- Cu3BS4 (I-42m): PBEsol (remark: without LO-TO splitting) maximum zone-center phonon frequency (no LO-TO splitting) 631 1/cm
- tantalum(V) oxide (C2/m), under 12 GPa pressure: PBEsol (remark: without LO-TO splitting) maximum zone-center phonon frequency (no LO-TO splitting) 1031 1/cm
- NbCrN (P4/nmm), -1% uniaxial strain along [001]: r2SCAN (remark: without LO-TO splitting) maximum zone-center phonon frequency (no LO-TO splitting) 592 1/cm
- TiPd$_{4}$ (I4/m): EAM (force field) (remark: without LO-TO splitting) maximum zone-center phonon frequency (no LO-TO splitting) 245 1/cm
- InBPSb (R3m): SevenNet-0 (machine-learned potential) (remark: doubtful: it relaxed to a cell whose proportions differ from the given one's by over 8%; without LO-TO splitting) maximum zone-center phonon frequency (no LO-TO splitting) 563 1/cm
- Hg$_{2}$Be$_{4}$S$_{3}$Se$_{3}$ (P3m1): SevenNet-0 (machine-learned potential) (remark: without LO-TO splitting) maximum zone-center phonon frequency (no LO-TO splitting) 598 1/cm
- Al₆GaInN₈ (#156): r2SCAN (remark: without LO-TO splitting) maximum zone-center phonon frequency (no LO-TO splitting) 877 1/cm
- Cd$_{2}$MnS$_{3}$ (P6$_{3}$mc): PBEsol (remark: not the ground state; without LO-TO splitting) maximum zone-center phonon frequency (no LO-TO splitting) 322 1/cm
- KTaO3 (Pm-3m), started as P4mm: PBEsol (remark: without LO-TO splitting) maximum zone-center phonon frequency (no LO-TO splitting) 528 1/cm [experiment: highest zone-centre phonon = 543 cm⁻¹ (powder, 300 K, infrared reflectivity)]
- Ga5Al3TeSe7 (P3m1): r2SCAN+D3(BJ) (remark: without LO-TO splitting) maximum zone-center phonon frequency (no LO-TO splitting) 459 1/cm
- BaSrZnGe (Amm2): PBEsol (remark: without LO-TO splitting) maximum zone-center phonon frequency (no LO-TO splitting) 172 1/cm
- LuRhF$_{6}$ (R$\bar{3}$): PBEsol (remark: without LO-TO splitting) maximum zone-center phonon frequency (no LO-TO splitting) 620 1/cm
- Lu3FeSb (P4/mmm), on the lattice of La3FeSb: HSE06 (remark: without LO-TO splitting) maximum zone-center phonon frequency (no LO-TO splitting) 172 1/cm
- LaNiAgGa (R3m): HSE06 (remark: without LO-TO splitting) maximum zone-center phonon frequency (no LO-TO splitting) 184 1/cm
- Rh$_{3}$Si (P4/mmm): PBEsol (remark: without LO-TO splitting) maximum zone-center phonon frequency (no LO-TO splitting) 373 1/cm
- Al5N2PAs2 (Cm): PET-OMat-S (machine-learned potential) (remark: without LO-TO splitting) maximum zone-center phonon frequency (no LO-TO splitting) 614 1/cm